Simulation summary

According to PET-OMat-S+D3(BJ) (machine-learned potential), TiSn2S5Se (Cm) has a cell volume per atom of 22 Å³ per atom.
At the vdW-DF2 level, HfNb$_{4}$ (#12) (on the lattice of TiNb4) shows a calculated E$_{g}$ of 0.0 eV.
At the HSE level, BaCr$_{2}$O$_{5}$ (#59) shows a lattice constant a of 3.949 Å, a cell parameter along the b axis of 10.23 Å, a length of lattice vector c of 5.624 Å, a density ρ of 4.696 g cm⁻³, a ⟨d$_{NN}$⟩ of 1.849 Å and a minimum first-shell coordination distance d$_{min}$ of O of 1.659 Å.
According to HSE, Mn$_{7}$Ni$_{3}$ (#12) (remark: not the ground state) has a calculated E$_{g}$ of 0.0 eV.
According to HSE, ordered Mg$_{2}$Si$_{0.5}$Ge$_{0.5}$O$_{4}$ (#216) (-0.75% biaxial strain in the (001) plane) has a calculated E$_{g}$ of 6.1 eV.
At the PET-OMat-S (machine-learned potential) level, ErIrSi$_{3}$ (#107) shows a frequency of the lowest Γ-point optical mode (negative values denote imaginary frequencies) of 89.15 cm⁻¹.
At the AM05 level, LiSc$_{2}$BiO$_{6}$ (#146) (-2.25% biaxial strain in the (0001) plane, other dimensions held) shows a reciprocal of the direction-averaged inverse hole effective mass of 1.752 m_0.
According to SevenNet-0 (machine-learned potential), BaAl$_{2}$SnO$_{6}$ (#123) (remark: without LO-TO splitting) has an ω$_{max}$(Γ) of 775 cm⁻¹.
According to r²SCAN, RhSnTe (P21/c) (+1.5% biaxial strain in the (010) plane) has a calculated E$_{g}$ of 0.3 eV.
According to LDA, MnNi7 (P-6m2) has a net magnetic moment μ of 0.8 μB per atom.
According to LDA, Hf$_{3}$FeIr$_{2}$ (#123) (remark: doubtful) has a DOS near E$_{F}$ (about ±0.2 eV) of 0.855 states/eV per atom.
According to rev-vdW-DF2, Au2AlGaSe4 (I222) has a cell volume per atom of 24 Å³ per atom.
At the GFN1-xTB (tight binding) level, TaWMo$_{2}$Se$_{8}$ (#187) (remark: doubtful: it relaxed to a cell whose proportions differ from the given one's by over 8%; without LO-TO splitting) shows an ω$_{max}$(Γ) of 300 cm⁻¹.
At the GGA-PBEsol level, ordered Al$_{0.5}$Ga$_{0.5}$N (#156) (+2.4% uniaxial strain along [11-20], other dimensions held) shows a calculated minimum direct band gap of 2.209 eV.
According to r²SCAN, FeRhNi$_{4}$ (#38) has a DOS near E$_{F}$ (about ±0.2 eV) of 0.749 states/eV per atom, a spin polarization P close to the Fermi level of -68.77 % and a largest on-site spin moment of 3.100 μ_B.
At the MACE-MPA-0 (machine-learned potential) level, Al$_{3}$S$_{4}$ (#12) shows a bulk elastic modulus of 63 GPa.
At the GGA-PBEsol level, ordered Sn$_{0.5}$Ge$_{0.5}$Sc$_{2}$Se$_{4}$ (#160) shows a cell volume per atom of 26 Å³ per atom.
According to LDA+U, GdCoGe3 (I4mm) has a DOS near E$_{F}$ (about ±0.2 eV) of 0.327 states/eV per atom, a spin polarization P close to the Fermi level of 1.22 % and a largest on-site spin moment of 6.910 μ_B.
At the r²SCAN+D3(BJ)-ATM level, C$_{6}$H$_{16}$B$_{2}$Cl$_{4}$N$_{2}$ (#2) (+1.5% biaxial strain in the (001) plane) shows an electron effective mass m* of 1.09 m_0.
At the r²SCAN+D3(BJ) level, C$_{13}$H$_{10}$N$_{4}$O$_{5}$ (#5) (remark: doubtful) shows an electron effective mass m* of 3.88 m_0.
According to SCAN, rutile IrO$_{2}$ has a formation energy per atom of -0.9 eV per atom. In experiments on it, the formation enthalpy is -58 kcal/mol (298 K).
According to HSE, ZnP$_{2}$ (#33) (remark: doubtful) has a reciprocal of the direction-averaged inverse hole effective mass of 0.594 m_0. In experiments on ZnP2 (P21/c), the hole mass is 4.27 m_e (along a, exciton reflectivity and transmission spectra).
According to AM05, ordered TiFeRhGa$_{0.5}$Al$_{0.5}$ (#115) (remark: doubtful: it includes the strain energy of another functional's geometry) has a formation energy per atom of -0.7 eV per atom.
According to r²SCAN, Ag$_{3}$AlF$_{8}$ (#21) (+2% uniaxial strain along [100]) has a d$_{max}$ from F to its first coordination shell of 2.111 Å and an average Poisson strain of -0.580 %.
According to mTASK, In$_{4}$Cd$_{3}$ (#166) (at 3 GPa) (remark: doubtful) has a DOS near E$_{F}$ (about ±0.2 eV) of 0.353 states/eV per atom.
At the HISS+SOC level, Cd2HfZrN4 (Imma) (Imma order with 62% unlike pairs) (remark: doubtful: it includes the strain energy of another functional's geometry) shows a ΔE relative to the P2/m configuration of 130.2 meV per atom.
At the r²SCAN+rVV10 level, Ce$_{2}$TiO$_{6}$ (#164) shows a cell volume per atom of 12 Å³ per atom.
At the BEEF-vdW level, MgAlAsSe (#160) shows a formation energy per atom of -0.8 eV per atom.
According to GGA-PBEsol, Sn3Ge5Se2Te6 (Cm) has a formation energy per atom of -0.2 eV per atom.
According to r²SCAN, ZnY$_{2}$Cu$_{2}$ (#127) has a cell volume per atom of 20 Å³ per atom.
At the HSE level, Mo$_{2}$RhS$_{2}$Se$_{4}$ (#156) shows a calculated E$_{g}$ of 0.0 eV.
According to MACE-MPA-0 (machine-learned potential), Mg$_{5}$Pt$_{6}$Al (#71) has a frequency of the lowest Γ-point optical mode (negative values denote imaginary frequencies) of 72.42 cm⁻¹.